r2SCAN+rVV10 run on Be3ZnPo4(11-20) slab (space group P3m1, #156) finished: surface energy = 0.36 J/m2
DFT-r2SCAN run on W3MoAl8 (space group C222, #21) finished: density = 7.88 g/cm³, energy above competing phases = 136 meV/atom, cohesive energy = 4.96 eV/atom, states at Fermi level = 0.41 per eV per atom
DFT-HSE06 run on Pb3HfO8 (space group P2, #3) finished: volume = 13.2 Å³/atom
DFT-r2SCAN run on AgSO4 (space group C2/c, #15) finished: energy of formation = -1.01 eV/atom
DFT-r2SCAN run on Ga4AsP3 (space group P-43m, #215) finished: bulk modulus = 84 GPa
DFT-r2SCAN run on Ni4VW3O16 (space group P2, #3), neutral vacant O site finished: change of the net moment by a vacancy = 1.82 μB
the study of a defect (r2SCAN, along one configuration coordinate) run on SrAl2Te4 (space group I422, #97), Sb at the Te position finished: room-temperature width of the acceptor's emission band = 0.34 eV, defect's Huang-Rhys factor = 16.8
r2SCAN+rVV10 run on PbZn11Te8Se4 (space group P1) finished: net moment = 0.00 μB/atom
a hydrogen-like model (on r2SCAN+rVV10's band mass) run on Li2Sn3O7 (space group C2, #5), interstitial H (remark: a hydrogen-like estimate) finished: defect's deepest level by DD-RSH-CAM, from the nearer band edge = 0.04 eV, interstitial hydrogen's donor level below the conduction-band bottom, by DD-RSH-CAM = 0.04 eV
DFT-r2SCAN run on ZrIn (space group Cmcm, #63) finished: energy of formation = -0.35 eV/atom
r2SCAN+U run on WO3 (space group P41212) finished: net moment = 0.00 μB/atom
DFT-r2SCAN run on TiNi15Cu14H16(001) slab (space group P1, #1) (remark: on the TiNi4H5 side of (001), next to Ni) finished: barrier to splitting adsorbed H2 in r2SCAN = 0.32 eV, transition-state energy for splitting H2 in r2SCAN = 0.04 eV
DFT-r2SCAN run on LaY5HgN6 (space group P4/nmm, #129) finished: volume = 16.5 Å³/atom
DFT-r2SCAN run on Cu24Al7Sb (space group Amm2) finished: bulk modulus = 145 GPa
DFT-HSE06 run on Ba27O26(O2) (space group I4/mmm, #139) finished: calculated least direct gap = 3.42 eV
DFT-r2SCAN run on CdGa2O4 (space group R-3m, #166) finished: volume = 11.9 Å³/atom
DFT-HSE06 run on Ca3Al3TaSi2O14 (space group P321, #150) finished: calculated least direct gap = 6.55 eV, calculated band gap with spin-orbit coupling = 6.42 eV, density = 4.01 g/cm³, energy above competing phases = 1 meV/atom; vs experiment: density = 4.04 g/cm³ (langasite type, single crystal, 298 K)
DFT-HSE06 run on tetragonal chalcocite (Cu2S) finished: calculated least direct gap = 1.94 eV; vs experiment: Cu2S (monoclinic low chalcocite, P21/c): smallest direct gap = 1.28 eV (nanostructure, film, UV-visible reflectance)
r2SCAN+rVV10 run on Fr2Sr2Ta3O10(001) slab (space group I4/mmm, #139) finished: work function = 2.24 eV
HSE06 (on a learned potential's structures, which DFT didn't relax again where its forces were small, with any size correction from that potential's own relaxations, and in HSE06's lattice) run on Li2Sc3Ti4N9 (space group C2/m), ion: Cu, by: interstitial, directions: 1 (remark: here with no correction for the supercell's size) finished: migration barrier for interstitial Cu along the easiest path, by HSE06 = 3.08 eV
DFT-r2SCAN run on FeCoPt (space group Imm2, #44) finished: bulk modulus = 210 GPa
DFT-r2SCAN run on AuAl7W12O48 (space group P1) finished: volume = 15.4 Å³/atom
DFT-r2SCAN run on WMo3N6 (space group P63/mcm) finished: net moment = 0.00 μB/atom
r2SCAN+rVV10 run on ZnSiSe2 (space group Pnma, #62) finished: energy of formation = -0.49 eV/atom
DFT-PBEsol run on Ti29S30 (space group Cm, #8) finished: volume = 14.4 Å³/atom
r2SCAN+U+rVV10 run on LuCuO3(210) slab (space group Pnma, #62) (remark: may be polar) finished: surface energy = 1.62 J/m2
DFT-r2SCAN run on CaRu2O6(0001) slab (space group P-31m, #162) finished: ionization energy = 6.42 eV
DFT-r2SCAN run on Hf3Co2CuInSb2 (space group Imm2, #44) finished: energy of formation = -0.51 eV/atom
DFT-r2SCAN run on Na10TaGaP6 (space group Cm) finished: energy of the cheapest swap of two unlike atoms = 0.04 eV
DFT-r2SCAN run on cubic TaN finished: net moment = 0.00 μB/atom
DFT-r2SCAN run on W35C37 (space group P-6m2, #187) finished: volume = 10.4 Å³/atom
r2SCAN+rVV10 run on SnSbTe3 (space group P21/m, #11) finished: bulk modulus = 34 GPa